DFT results

## V6B12H (P-62m), no spin
r²SCAN results
density: 5.10 g cm⁻³
cohesive energy (E_coh): 6.13 eV per atom
total DOS at the Fermi energy: 0.407 per eV per atom

## PbZn2(PO4)2 (P21/c)
r²SCAN results
density: 4.83 g cm⁻³
E_hull (compound itself excluded from the hull): -17 meV atom⁻¹
cohesive energy (E_coh): 4.84 eV per atom

## Lu2Ni2O7 (C2/m)
r2SCAN+U results
maximum local moment m_max: 1.70 Bohr magnetons
μ0M: 0.00 T
energy of the lowest non-ferromagnetic order relative to the ferromagnetic state: -15 meV per magnetic atom

## La2NiBi (Pnma)
GGA-PBEsol results
shear elastic modulus: 24 GPa
Young's modulus E: 64 GPa

## HgCd4ZnTe2Se4 (Cm)
r2SCAN+rVV10 results
computed VBM–CBM gap: 0.77 eV

## (001) Na2Ti2O5 surface (Ima2)
r²SCAN results
E_surf: 0.76 J/m2

## (001) MnPt4 surface (P2/m)
r²SCAN results
remark: on (001), nearest to Pt
energy barrier for dissociating gaseous H2 on the surface (r²SCAN): 0.01 eV

## Rb3Sc2AlF12 (P31)
r²SCAN results
volume per atom: 16.9 Å^3/atom

## Co4IrPd4 (P63/mmc)
r²SCAN results
volume per atom: 13.3 Å^3/atom

## RhBiSb (P21/c), (010) surface
r2SCAN+rVV10 results
E_surf: 1.14 J/m2

## Ti3WP2O12 (R-3c)
HSE results
volume per atom: 15.1 Å^3/atom

## GeSe (R-3m)
HSE results
computed smallest direct gap: 0.48 eV
lab value: GeSe (Pnma): smallest direct gap 1.15 eV (single crystal, room-temperature absorption)

## Sr2PaN3 (Fddd)
r2SCAN+rVV10 results
computed VBM–CBM gap: 1.63 eV

## (101) Ca2Al2O5 surface (Pmna)
r²SCAN results
E_surf: 0.69 J/m2

## GeTeO5 (P21/c)
r2SCAN+rVV10 results
E_f: -1.29 eV per atom

## (310) CsCl-type TiRe surface
r²SCAN results
WF: 3.78 eV

## Cu4Mg4NiO9 (Imm2)
HSE results
computed smallest direct gap: 3.43 eV
density: 5.28 g cm⁻³
E_hull (compound itself excluded from the hull): 32 meV atom⁻¹

## TaNbRu6 (Fm-3m)
revTPSS results
density: 12.73 g cm⁻³
total DOS at the Fermi energy: 1.06 per eV per atom

## (0001) CsPd2S3 surface (R-3m)
r2SCAN+rVV10 results
ionization energy: 3.28 eV

## NbVO2F6 (Cm)
r2SCAN+rVV10 results
net magnetic moment μ: 0.00 Bohr magnetons per atom

## (100) CsSr3Zn3Si20 surface (P42/mmc)
r²SCAN results
E_surf: 0.92 J/m2

## Sr4YBi2AlO12 (P21/c)
r2SCAN+rVV10 results
shear elastic modulus: 71 GPa
Young's modulus E: 183 GPa

## RbY3F10 (Fm-3m)
r2SCAN+rVV10 results
net magnetic moment μ: 0.00 Bohr magnetons per atom

## Na2GaF5 (Cmcm)
r²SCAN results
density: 3.06 g cm⁻³
E_hull (compound itself excluded from the hull): 32 meV atom⁻¹
cohesive energy (E_coh): 4.15 eV per atom

## Y2Bi12PtRuO24 (P1)
r²SCAN results
remark: the magnetic order is undecided
maximum local moment m_max: 1.41 Bohr magnetons
μ0M: 0.00 T
energy of the lowest non-ferromagnetic order relative to the ferromagnetic state: -1 meV per magnetic atom

## Ca2CuGa2P3 (P-6m2)
r²SCAN results
E_f: -0.87 eV per atom

## Na2ZnTiSe4 (I-42m)
r2SCAN+rVV10 results
net magnetic moment μ: 0.00 Bohr magnetons per atom

## Sr2TiVO6 (I4/mmm)
r2SCAN+U results
E_f: -3.20 eV per atom

## Tm2ZrNi2 (P-1)
r²SCAN results
E_f: -0.35 eV per atom

## (011) CsCuHfTe3 surface (Cmcm)
r²SCAN results
E_surf: 0.26 J/m2

## CsThAu2Sb2 (P63/mmc)
r²SCAN results
density: 8.76 g cm⁻³
E_hull (compound itself excluded from the hull): -35 meV atom⁻¹
cohesive energy (E_coh): 3.87 eV per atom
total DOS at the Fermi energy: 0.38 per eV per atom

## CoSi (Pnma)
r²SCAN results
net magnetic moment μ: 0.00 Bohr magnetons per atom